{"compound": "hexagonal Ni₂Fe", "space_group": "#189", "system": "neutral iron vacancy (site 1 of 2), 27-atom host supercell, Fe-rich regime", "method": "r2SCAN+rVV10", "formation enthalpy [eV]": 1.48}
{"compound": "CsCaI3", "space_group": "R-3c", "system": "Cl substituting for I, 1 in 18", "method": "DFT-HSE06", "remark": "doubtful: the cells may differ in a second way, such as a distortion that only some of them made, so their differences needn't come from the stated change", "lattice parameter along the a axis [Å]": 8.714, "unit cell dimension c [Å]": 21.16, "change in cell volume per atom [%]": -2.233}
{"compound": "L21 AlNi₂Hf", "method": "DFT-PBEsol", "lattice parameter along the a axis [Å]": 6.023, "calculated density [g/cc]": 9.817, "average nearest-neighbor distance [Å]": 2.608, "closest atom–atom distance [Å]": 2.608, "experiment": "a = 6.08 Å"}
{"compound": "KCuO2", "space_group": "Cmcm", "system": "(100) surface, 8.9 Å film", "method": "DFT-r2SCAN", "specific surface energy [J/m2]": 0.28}
{"compound": "RuCoGaGe", "space_group": "F-43m", "method": "DFT-r2SCAN", "atomic volume [Å³ per atom]": 12.7}
{"compound": "Pb3CdS2Se2", "space_group": "R-3m", "system": "(10-10) surface, 3.6 Å film", "method": "DFT-PBEsol", "valence band maximum below the vacuum level [eV]": 4.34}
{"compound": "Pt4NiAg", "space_group": "P4/mmm", "system": "(110) surface, 7.8 Å film", "method": "DFT (LDA)", "remark": "doubtful: it includes the strain energy of another functional's geometry", "specific surface energy [J/m2]": 2.57}
{"compound": "Ti3Fe2Ga", "space_group": "P4/mmm", "method": "DFT-PBEsol", "elastic stiffness c33 [GPa]": 197.2, "elastic stiffness c44 [GPa]": 84.89, "VRH Poisson's ratio": 0.316, "polycrystalline longitudinal sound velocity [km/s]": 6.289, "S-wave velocity of the polycrystalline material [km/s]": 3.263, "Debye temperature ΘD from the average sound velocity [K]": 458.6}
{"compound": "monoclinic ordered Cs₀.₂Rb₀.₈F (100)", "space_group": "#12", "system": "17.4 Å thick layer", "method": "DFT-HSE06", "average nearest-neighbor distance [Å]": 2.733, "distance between the top and bottom atomic planes of the slab [Å]": 16.12, "closest atom–atom distance [Å]": 2.572}
{"compound": "RuAsSe", "space_group": "P21/c", "system": "(001) surface, 14.1 Å film", "method": "HISS", "remark": "doubtful: it includes the strain energy of another functional's geometry", "specific surface energy [J/m2]": 1.18}
{"compound": "orthorhombic InCo₃Y₃", "space_group": "#63", "system": "substitutional gallium on the indium site, 1-in-6 replacement", "method": "DFT-PBEsol", "D(E) averaged from about 0.4 eV below to about 0.4 eV above EF [states/eV per atom]": 0.938, "spin polarisation of the electronic states near the Fermi level [%]": -8.10, "net spin magnetic moment per cell [Bohr magnetons]": 4.874, "largest single-site spin moment (m_max) [Bohr magnetons]": 0.501}
{"compound": "tetragonal AlYN₂", "space_group": "#115", "system": "neutral yttrium vacancy, 32-atom supercell, referenced to the pure elements", "method": "MACE-MPA-0 (machine-learned potential)", "formation enthalpy [eV]": 6.20}
{"compound": "trigonal ordered Mg₀.₅Zn₀.₅S₀.₇₅Te₀.₂₅", "space_group": "#156", "system": "neutral zinc interstitial, cell size N_atoms = 32", "method": "DFT-HSE06", "remark": "doubtful", "calculated widest gap in the density of states around EF [eV]": 0.233, "net spin magnetic moment per cell [Bohr magnetons]": 0.000, "largest single-site spin moment (m_max) [Bohr magnetons]": 0.000}
{"compound": "CsMnBiCl6", "space_group": "P312", "method": "AM05", "remark": "doubtful: it includes the strain energy of another functional's geometry", "E_form [eV/atom]": -1.32}
{"compound": "Ca8PtIn2", "space_group": "P-1", "system": "Ga substituting for In, 1 in 6", "method": "DFT-r2SCAN", "substitutional energy [eV]": 0.30}
{"compound": "Ca2Mg3Zn", "space_group": "P63/mmc", "method": "r2SCAN+D4", "D(E) averaged from about 0.4 eV below to about 0.4 eV above EF [states/eV per atom]": 0.538}